According to DFT-r2SCAN, the tantalum tin carbide Ta5Sn2C3 (R-3m, rhombohedral) has a density of 13.32 g/cm³, a mean distance to the nearest neighbour of 2.351 Å, a lattice constant a of 3.193 Å, a lattice constant c of 49.93 Å and a mean distance from the Sn site to its 12 nearest neighbours of 3.085 Å.

According to MVS, Ag4Cl2IBr (C2, monoclinic) has a calculated band gap of 2.18 eV.

Experimentally, unstrained Sr2NiWO6 (tetragonal B-site ordered double perovskite, I4/m) has an ordered moment of 1.9 μB (for Ni, 1.5 K, neutron powder diffraction). At the vdW-DF-cx level, the strontium nickel tungsten oxide Sr2NiWO6 (I4/m, tetragonal) ([001] axis strained uniaxially by -1%) shows a largest spin moment on one atom of 1.563 μB.

At the DFT-PBEsol level, Sc5AsO4 (Immm, orthorhombic) (remark: without LO-TO splitting) shows a top optical phonon of 486 cm⁻¹.

At the DFT-r2SCAN level, a two-dimensional (2D) nanosheet of indium gallium telluride In3GaTe4 (uniaxial ε = +0.75% along the shortest lattice translation) (remark: doubtful) shows an electron affinity of 4.04 eV.

According to DFT-HSE06, the V-Cr compound V4Cr (R-3m, rhombohedral) ([0001] axis strained uniaxially by -3%) has a calculated band gap of 0.00 eV.

According to rev-vdW-DF2, VW2Si6 (Immm) (at 16 GPa) has a density of states within about 0.2 eV of the Fermi level of 0.282 states/eV per atom.

According to AM05, Al2Ga2NP3 (P3m1, trigonal) (remark: doubtful: it includes the strain energy of another functional's geometry) has an energy of formation of -0.42 eV per atom.

According to PBEsol+DMFT, the strontium iron bismuth oxide SrFeBi2O6 (R3, rhombohedral) ([0001] axis strained uniaxially by +2%) has a largest lasting moment of a d shell in the paramagnet of 4.707 μB and a largest instantaneous moment of a d shell of 4.737 μB.

At the DFT-PBEsol level, the Ti-In compound Ti7In4 (R-3m, rhombohedral) ([0001] axis strained uniaxially by -0.5%) shows a mean transverse strain of 0.121 %.

At the DFT-PBEsol level, the molybdenum indium gallium oxide Mo2InGaO8 (Imm2, orthorhombic) (strained +3% in shear between [001] and [010]) shows a density of states within about 0.4 eV of the Fermi level of 0.379 states/eV per atom, a spin polarisation near the Fermi level of 39.58 %, a largest spin moment on one atom of 0.549 μB, an energy relative to the unstrained cell of 3.297 meV/atom and a shear stress of 3.126 GPa.

According to EV93, the Nb-Mo-Co compound NbMo3Co3 (P-6m2, hexagonal) ([11-20] axis strained uniaxially by -0.75%) has a density of states within about 0.2 eV of the Fermi level of 0.996 states/eV per atom.

At the r2SCAN+rVV10 level, the iron cobalt boride FeCoB2 (Amm2, orthorhombic) (remark: doubtful) shows a net moment of 0.12 μB per atom.

At the DFT-r2SCAN level, the beryllium gold fluoride BeAu2F4 (I-42m, tetragonal) shows a reflectance at 589 nm of 11.98 %, a refractive index at 589 nm of 2.035, an extinction coefficient at 589 nm of 0.191, a refractive index at 193 nm of 1.609 and an extinction coefficient at 193 nm of 0.593.

At the DFT-r2SCAN level, CuFe2Se4 (C2/m) (remark: doubtful) shows an energy of formation of -0.22 eV per atom.

At the HSE06+D3(BJ) level, CF3I (Cmce, orthorhombic) (external pressure of 1 GPa) shows a calculated smallest direct gap of 4.664 eV and a hole mass (harmonic mean over directions) of 1.534 m_e.